Calculated properties

| crystal | symmetry | measured | theory | result |
|---|---|---|---|---|
| CoCrO3 | R3c | - | HSE06 hybrid DFT | calculated minimum direct band gap 2.93 eV |
| Ti4O5 | I4/m, #87 | - | r2SCAN+U | calculated minimum direct band gap 1.03 eV |
| Mg5Mn2O8 | Immm | - | HSE06 hybrid DFT | calculated minimum direct band gap 2.35 eV; calculated density 3.98 g/cm^3; ΔE vs. competing phases 40 meV/atom |
| HfMo6S14I4Br2Cl6 | C2/m, #12 | - | HSE06 hybrid DFT | calculated minimum direct band gap 2.78 eV |
| Sb2O3 | P21/c, #14 | Sb2O3 (orthorhombic, Pccn): optical gap = 3.3 eV; Sb2O3 (senarmontite, Fd-3m): band gap = 4.2 eV | HSE06 hybrid DFT | calculated minimum direct band gap 3.79 eV; bandgap calculated with spin–orbit coupling (SOC) 3.44 eV |
| SrBiGe(OH)Se3 | C2/m, #12 | - | HSE06 hybrid DFT | calculated minimum direct band gap 1.36 eV |
| Si(CN2)2 | P-4n2, #118 | - | HSE06 hybrid DFT | calculated minimum direct band gap 5.53 eV |
| cubic perovskite CsMgCl3 | - | CsMgCl3 (P63/mmc): band gap = 8.5 eV | HSE06 hybrid DFT | calculated minimum direct band gap 5.86 eV |
| Y2BiGaO7 | Imma, #74 | - | HSE06 hybrid DFT | calculated minimum direct band gap 2.35 eV |
| c-Zr3N4 | - | band gap = 1.6 eV (cubic (c-Zr3N4)) | r2SCAN meta-GGA | calculated minimum direct band gap 1.01 eV |
| Na2Sn3O7 | P-1 | - | HSE06 hybrid DFT | calculated minimum direct band gap 4.06 eV |
| LaAcO2Te | Cmcm, #63 | - | HSE06 hybrid DFT | calculated minimum direct band gap 3.07 eV; calculated density 7.45 g/cm^3 |